Formula & Symmetry & System & Functional & Remark & Result & experiment \\
\hline
NaV₂O₄ & No. 15 & - & MS2 & - & calculated electronic band gap 0.7 eV & - \\
Ca₄GdO(BO₃)₃ & No. 8 & - & BEEF-vdW & - & E_form -3.0 eV atom⁻¹ & - \\
Na₂MnGe₂Se₆ & No. 140 & cell and ions relaxed in r2SCAN+rVV10 & r2SCAN+rVV10 with independent particles and HSE06's gap, where absorption reaches 1 per μm & - & calculated E_g^opt 2.50 eV & optical gap 1.93 eV (an indirect gap, at an unstated temperature, by UV-vis-NIR spectroscopy) \\
BaTi₅O₁₁ & No. 14 & - & r2SCANh & - & calculated electronic band gap 4.0 eV & - \\
C15 GdRh₂ & - & - & r2SCAN0 & - & Gd spin moment 7.18 Bohr magnetons & - \\
thiospinel ZnCr₂S₄ & - & - & vdW-DF3-opt2 & - & lattice parameter a 9.932 Å & a = 9.94 Å (H1_1 (spinel type), diffraction) \\
C15 ZrCo₂ & - & - & rev-vdW-DF2 & - & Zr spin moment 0.00 Bohr magnetons; Co spin moment 0.00 Bohr magnetons & - \\
AuCl₃ & No. 14 & - & SCAN & - & calculated direct band gap 1.72 eV & - \\
LiFePO4 & Pnma & - & r2SCAN meta-GGA & - & Fe spin moment 3.40 Bohr magnetons & ordered moment 3.8 μB (olivine, for Fe, neutron diffraction) \\
CaMgSi & Pnma & - & r2SCAN+D4 & - & E_form -0.5 eV atom⁻¹ & - \\
Zr₅Sn₃ & No. 193 & - & DFT (PBE) & - & lattice parameter a 8.538 Å; lattice parameter c 5.802 Å & a = 8.461, c = 5.777 Å (hexagonal Mn5Si3-type, powder XRD Rietveld refinement) \\
B2 HfCo & No. 221 & - & LAK & - & lattice parameter a 3.227 Å & a = 3.164 Å (diffraction) \\
CrCl₂ & No. 58 & - & LAK & - & lattice parameter a 5.990 Å; unit-cell edge length b 6.772 Å; lattice parameter c 3.502 Å & a = 5.974, b = 6.624, c = 3.488 Å (diffraction, on the paper's own axes) \\
cubic SiB₆ & - & - & rVV10 & - & V/N 10 Å3/atom & volume 10.06 Å³/atom (diffraction) \\
Hg₃AsS₄Br & No. 186 & - & revPBE & it relaxed far from the starting structure & E_form -0.1 eV atom⁻¹ & - \\
Ni2SiO4 & Fd-3m & - & r2SCANh & - & Ni spin moment 1.70 Bohr magnetons & Ni2SiO4 (Pnma): ordered moment 2.03 μB (for Ni, 2 K, neutron powder diffraction) \\
Eu₃S₄ & No. 220 & - & HSE06+D3 & - & calculated electronic band gap 0.0 eV & optical gap 1.7 eV (Th3P4 type, optical absorption edge) \\
SbSeI & Pnma & on the r2SCAN+rVV10 structure & CAM-B3LYP & - & calculated direct band gap 4.45 eV & - \\
RbBiGeS₄ & No. 14 & cell and ions relaxed in r2SCAN+rVV10 & LC-ωPBE & - & calculated electronic band gap 7.0 eV & RbBiGeS4 (monoclinic): band gap 2.23 eV \\
B1 BaO & - & - & rev-vdW-DF2 & without LO-TO splitting & maximum zone-center phonon frequency (no LO-TO splitting) 101 cm⁻¹ & highest zone-centre phonon 146 cm⁻¹ (infrared TO mode) \\
BaLa₂In₂Se₇ & No. 55 & - & rev-vdW-DF2 & - & E_form -1.5 eV atom⁻¹ & - \\
rock-salt LaS & - & - & PET-MAD, harmonic, on a structure that the potential relaxed and DFT didn't & without LO-TO splitting & maximum zone-center phonon frequency (no LO-TO splitting) 236 cm⁻¹ & - \\
orthorhombic BaH₂ & - & - & revPBE & - & calculated electronic band gap 3.0 eV & - \\
rutile MnF₂ & - & - & vdW-DF3-opt2 & - & effective isotropic shear modulus μ 26.9 GPa; Young's modulus of a randomly oriented polycrystal 73.6 GPa; isotropic Poisson's ratio 0.367; second-order elastic constant C11 104 GPa; second-order elastic constant C12 85.6 GPa; second-order elastic constant C13 75.6 GPa & shear modulus 30.8 GPa (rutile, 298 K, Hill average from single-crystal elastic constants, ultrasonic pulse), Poisson's ratio 0.349 (rutile, 293 K, Hill average of single-crystal constants, pulse ultrasonic), C11 101.9 GPa (295 K, average of earlier room-temperature measurements), C12 81.6 GPa (rutile, single crystal, ultrasonic light diffraction), C13 70.7 GPa (rutile, single crystal, 300 K, ultrasonic velocity) \\